{"compound": "MgGdCo4", "space_group": "F-43m", "method": "PET-OMat-S (machine-learned potential)", "remark": "not the ground state; without LO-TO splitting", "highest Γ-point phonon frequency [cm^-1]": 263}
{"compound": "CoPt2Ni3Si6", "space_group": "P4mm", "system": "(001) plane strained biaxially by -1%", "method": "GGA-PBEsol", "unit-cell parameter a [Å]": 3.196, "length of lattice vector c [Å]": 14.38, "theoretical density [g cm⁻³]": 8.970, "average nearest-neighbor distance ⟨d_NN⟩ [Å]": 2.330, "distance from silicon to the closest atom in its first coordination shell [Å]": 2.242, "maximum first-shell Si–neighbour separation r_max [Å]": 2.792}
{"compound": "CdTeMoO6", "system": "sheet, +1% biaxial strain in its plane", "method": "DFT-LDA", "electron effective mass m* [m_e]": 1.06}
{"compound": "Pt4CoAl3", "space_group": "P3m1", "method": "GGA-PBEsol", "heat of formation [eV atom⁻¹]": -0.54}
{"compound": "TiTaO4", "space_group": "Cmmm", "system": "in the YTaO4 lattice", "method": "HSEsol", "total magnetic moment per atom [Bohr magnetons per atom]": 0.17}
{"compound": "ZrTiSn2S8", "space_group": "C2/m", "system": "(001) plane strained biaxially by -3.6%", "method": "r²SCAN", "unit-cell parameter a [Å]": 12.05, "lattice parameter b [Å]": 7.071, "length of lattice vector c [Å]": 7.179, "theoretical density [g cm⁻³]": 4.044, "average nearest-neighbor distance ⟨d_NN⟩ [Å]": 2.478, "distance from tin to the closest atom in its first coordination shell [Å]": 2.506}
{"compound": "lithium metatantalate", "space_group": "Cmcm", "method": "GGA-PBE", "computed band gap [eV]": 3.73, "experiment": "LiTaO3 (R3c): band gap 4.7 eV"}
{"compound": "Cd3Se2Te", "space_group": "Cmc2_1", "method": "HSE06@PBE", "computed band gap [eV]": 1.03}
{"compound": "TaNbO5", "space_group": "P2/m", "system": "+1% biaxial strain in the (100) plane", "method": "SevenNet-0 (machine-learned potential)", "E_strained − E_unstrained [meV/atom]": 2.202, "mean in-plane normal stress in the tension-positive convention [GPa]": 2.632}
{"compound": "sodium metaniobate", "space_group": "R3m", "method": "HSE06@PBE", "computed lowest direct band-gap energy E_dir [eV]": 5.280, "experiment": "NaNbO3 (Pbcm): smallest direct gap 4.45 eV (295 K, spectroscopic ellipsometry)"}
{"compound": "BiSbO2Se2", "space_group": "Cmmm", "method": "r²SCAN", "remark": "doubtful: it includes the strain energy of another functional's geometry", "heat of formation [eV atom⁻¹]": -0.48}
{"compound": "H4NF", "space_group": "P6_3mc", "system": "(0001) plane strained biaxially by -0.5%", "method": "GGA-PBEsol", "remark": "doubtful", "reciprocal of the direction-averaged inverse hole effective mass [m_e]": 5.586}
{"compound": "MnPtPdNi", "space_group": "Pmmm", "method": "WC", "mean density of states in a window of roughly ±0.2 eV centred on E_F [states/eV per atom]": 0.937, "Fermi velocity averaged over the Fermi surface [10⁵ m/s]": 3.047, "spin polarization near the Fermi level [%]": -2.45, "maximum atom-resolved spin moment [Bohr magnetons]": 3.602}
{"compound": "CdGeCl6", "system": "sheet", "method": "GGA-PBEsol", "ionisation energy [eV]": 7.66}
{"compound": "zinc blende aluminium nitride", "method": "HSE06@PBE", "computed band gap [eV]": 4.62, "experiment": "band gap 5.34 eV (zincblende)"}
{"compound": "SnV2S6", "system": "sheet", "method": "GGA-PBE", "total magnetic moment per atom [Bohr magnetons per atom]": 0.22}
{"compound": "Ba2RuTaO6", "space_group": "P4/mmm", "system": "(001) plane strained biaxially by +1%", "method": "GGA-PBE", "mean density of states in a window of roughly ±0.2 eV centred on E_F [states/eV per atom]": 0.285, "spin polarization near the Fermi level [%]": -43.05, "maximum atom-resolved spin moment [Bohr magnetons]": 0.853, "E_strained − E_unstrained [meV/atom]": 2.761, "mean in-plane normal stress in the tension-positive convention [GPa]": 3.453}
{"compound": "MoSeTe", "space_group": "P-6m2", "system": "(0001) plane strained biaxially by -3%", "method": "DFT-LDA", "E_strained − E_unstrained [meV/atom]": 26.98, "mean in-plane normal stress in the tension-positive convention [GPa]": -6.862}
{"compound": "TlGaCl2Br2", "space_group": "C2/m", "method": "rev-vdW-DF2", "mean atomic volume [Å^3/atom]": 27.1}
{"compound": "Pt3Zn3AlSn", "space_group": "Amm2", "system": "at 12 gigapascals", "method": "MACE-MPA-0 (machine-learned potential)", "mean atomic volume [Å^3/atom]": 14.6}
{"compound": "ordered Mg0.5Cd0.5Cl2", "system": "nanosheet, uniaxially strained in-plane by +2%, normal to a shortest lattice vector", "method": "GGA-PBEsol", "unit-cell parameter a [Å]": 3.681, "lattice parameter b [Å]": 6.572, "average nearest-neighbor distance ⟨d_NN⟩ [Å]": 2.536, "out-of-plane distance between the outermost atoms [Å]": 2.823, "distance from chlorine to the closest atom in its first coordination shell [Å]": 2.516, "maximum first-shell Cl–neighbour separation r_max [Å]": 2.650}
{"compound": "copper(II) metasilicate", "space_group": "Pmn2_1", "system": "at 0.5 gigapascals", "method": "PBE+D3(BJ)", "mean atomic volume [Å^3/atom]": 12.0, "experiment": "CuSiO3 (R-3) at ambient pressure: volume 15.50 Å³/atom (diffraction)"}
{"compound": "MoN", "space_group": "P63/mmc", "method": "GGA-PBE", "mean atomic volume [Å^3/atom]": 10.1, "experiment": "MoN (P63mc): volume 10.01 Å³/atom (diffraction)"}
{"compound": "Hf2Zr2Se4Te3S", "system": "sheet, -1% uniaxial strain along a shortest lattice vector", "method": "GGA-PBEsol", "lateral strain ε_lat (in-plane) [%]": 0.254}
{"compound": "ZrNbN2", "space_group": "P3m1", "system": "shear strain of +2.25% between the [11-20] and [1-100] directions", "method": "GGA-PBE", "mean density of states in a window of roughly ±0.4 eV centred on E_F [states/eV per atom]": 0.414, "E_strained − E_unstrained [meV/atom]": 2.708, "shearing stress [GPa]": 3.316}
{"compound": "Nb", "space_group": "Im-3m", "method": "r²SCAN", "incompressibility [GPa]": 174, "experiment": "bulk modulus 175.7 GPa (isothermal, diamond anvil cell XRD)"}
{"compound": "rutile PtO2", "space_group": "P42/mnm", "method": "vdW-DF-cx", "mean atomic volume [Å^3/atom]": 11.0}
{"compound": "TiGeO4", "space_group": "Cmmm", "system": "+2% biaxial strain in the (100) plane", "method": "r²SCAN", "mean atomic volume [Å^3/atom]": 10.2}
{"compound": "MnPtNi2", "space_group": "Pmm2", "system": "+2% equibiaxial strain in (001), other strain components zero", "method": "DFT-LDA", "mean density of states in a window of roughly ±0.2 eV centred on E_F [states/eV per atom]": 1.155, "Fermi velocity averaged over the Fermi surface [10⁵ m/s]": 2.293, "spin polarization near the Fermi level [%]": -11.82, "maximum atom-resolved spin moment [Bohr magnetons]": 3.512}
{"compound": "Cs2CuScCl6", "space_group": "P-3m1", "method": "PET-OMAD-S (machine-learned potential)", "heat of formation [eV atom⁻¹]": -1.84}
{"compound": "AuAg2Sb3", "space_group": "Fmm2", "method": "LAK", "mean density of states in a window of roughly ±0.2 eV centred on E_F [states/eV per atom]": 0.380}
{"compound": "ZrTi4Nb3N8", "space_group": "R3m", "system": "+3% axial strain along [0001] at fixed cross-section", "method": "DFT-LDA", "mean density of states in a window of roughly ±0.4 eV centred on E_F [states/eV per atom]": 0.413, "E_strained − E_unstrained [meV/atom]": 13.74, "uniaxial normal stress (compression negative) [GPa]": 14.37}